Computed values

Q: What does HSE06 hybrid DFT give for Zn(OH)F in Pnma, No. 62?
A: The calculated VBM–CBM gap is 4.77 eV.
Experimentally, Zn(OH)F (Pna21) has an optical gap of 3.25 eV (298 K, indirect transition assumed, UV-Vis Tauc plot).

Q: What does HSE06 hybrid DFT give for LiCd2InSe2S2 in Pmc21, No. 26?
A: The calculated VBM–CBM gap is 1.94 eV.

Task: estimate the HSE06 hybrid DFT result for Ba6Sr4V6O25 in P3.
Answer: calculated VBM–CBM gap 3.84 eV

Q: What does HSE06 hybrid DFT give for Cs10Mg7Zn3As10 in Pmm2, No. 25?
A: The calculated VBM–CBM gap is 1.24 eV.

Task: estimate the G0W0 with spin-orbit coupling result for NaLiTlMgSbSe4 in P63mc, No. 186.
Answer: calculated VBM–CBM gap 1.21 eV

Q: What does an optimally tuned hybrid with spin-orbit coupling give for LiSr2BiSe in P63/mmc, No. 194?
A: The calculated VBM–CBM gap is 1.29 eV.

Q: What does r2SCAN meta-GGA give for MnAl2 in I4/mmm, No. 139 (no spin)?
A: The calculated VBM–CBM gap is 0.00 eV.

Task: estimate the r2SCAN meta-GGA result for K2Ba7Al12O24Te in R3m, No. 160.
Answer: calculated VBM–CBM gap 0.92 eV

Q: What does HSE06 hybrid DFT give for chalcopyrite CdSiP2?
A: The calculated VBM–CBM gap is 2.01 eV.
When it is measured, the band gap is 2.2 eV.

Task: estimate the r2SCAN+rVV10 result for Mo2Te3Se in P3m1.
Answer: calculated VBM–CBM gap 0.67 eV

Task: estimate the HSE06 hybrid DFT result for K2HgSe in Fm-3m, No. 225.
Answer: calculated VBM–CBM gap 2.49 eV

Task: estimate the HSE06 hybrid DFT result for Ca15Mg6Sb4As2S12 in C2/m, No. 12.
Answer: calculated VBM–CBM gap 1.41 eV

Task: estimate the HSE06+D3 result for LiCdZnInS4 in P2/m.
Answer: calculated VBM–CBM gap 2.57 eV

Q: What does r2SCAN+rVV10 give for HoErTaB6 in P6mm (remark: 4f levels left out)?
A: The calculated VBM–CBM gap is 0.00 eV.

Q: What does r2SCAN meta-GGA give for ScMoGe in I4/mmm, No. 139?
A: The calculated VBM–CBM gap is 0.00 eV.

Q: What does r2SCAN meta-GGA give for ScMo2In2C2 in P63/mmc, No. 194?
A: The calculated VBM–CBM gap is 0.00 eV.